First-principles data

| Crystal | Symmetry | System | Method | Remark | Calculated band-gap energy [eV] | experimental value |
|---|---|---|---|---|---|---|
| Ge2ZrSnO6 | I4mm | - | HSE06@PBE | - | 2.99 | - |
| GaInP2 | P3m1 | - | PBE0 | - | 2.31 | Ga0.5In0.5P (alloy, F-43m): band gap 1.85 eV (direct) |
| WMoS3Se | P3m1 | -2.4% uniaxial strain along [0001] | HSE06@PBE | - | 0.97 | - |
| ScAl3N4 | P-43m | - | DFT (LDA) | - | 3.20 | - |
| alpha-Si3N4 | P31c | -2.4% biaxial strain in the (10-10) plane | HSE06@PBE | - | 5.83 | unstrained Si3N4 (P31c): optical gap 5.6 eV (powder, diffuse reflectance edge) |
| Cd3ZnTe4 | Cm | +1.5% (001) biaxial strain | HSE06@PBE | - | 1.34 | - |
| Cu5FBr4 | I4/mmm | at 6 GPa | GFN1-xTB (tight binding) | - | 0.60 | - |
| rock-salt LaP | Fm-3m | +3% biaxial (001) strain at constant perpendicular cell length | PBEsol+SOC | - | 0.00 | - |
| ScVGe4 | F222 | - | DFT-PBE | - | 0.00 | - |
| TiZr2S6 | - | 2D sheet, uniaxial strain of +2.4% in the sheet plane, transverse to the shortest primitive vector, no Poisson relaxation | HSE03 | - | 1.29 | - |
| YbMn2Sb2 | P-3m1 | -2% (0001) biaxial strain | r2SCAN+rVV10 | 4f levels left out | 0.22 | unstrained YbMn2Sb2 (P-3m1): band gap 0.4 eV (single crystal, thermal activation of resistance) |
| Cd2SSe | R3m | +5.4% shear strain between [11-20] and [0001] | HSE06@PBE | - | 1.35 | - |
| NbPtSSe3 | P3m1 | in the unit cell of VPtSSe3 | r2SCAN+D3(BJ) | - | 0.00 | - |
| VHfZrNbO8 | I-4 | - | HSEsol | - | 2.42 | - |
| Ge2SSe | Pmn21 | at a pressure of 1.5 GPa | GLLB-SC | - | 1.53 | Ge2SSe (alloy, Pnma) at ambient pressure: band gap 1.28 eV (optical absorption) |
| GaAlN2 | P3m1 | +0.5% biaxial strain in the (10-10) plane | HSE06@PBE | - | 3.83 | - |
| HfZrO4 | I-4m2 | on the lattice of HfTiO4 | DFT-PBE | - | 4.18 | - |
| Bi2ScAlO6 | P4/mmm | - | DFT-PBE | - | 0.81 | - |
| NbTaCSi | R3m | - | WC | - | 0.00 | - |
| CdHgPCl | Pmm2 | -1.2% (010) biaxial strain | r2SCAN+rVV10 | - | 1.11 | - |
| In2Ga4P5As | Cm | -3.6% uniaxial strain along [100], other dimensions held | HSE06@PBE | - | 1.49 | - |
| MgB2Br8 | P-3m1 | at a pressure of 2 GPa | HSE06@PBE | - | 2.64 | - |
| CaV2O6 | Fm-3m | in the unit cell of CaTa2O6 | PBE+U | - | 0.00 | - |
| cubic BaSnO3 | Pm-3m | +1% axial strain in the [111] direction | GW (G0W0 from PBE) | - | 2.05 | unstrained BaSnO3 (perovskite, Pm-3m): band gap 3.1 eV |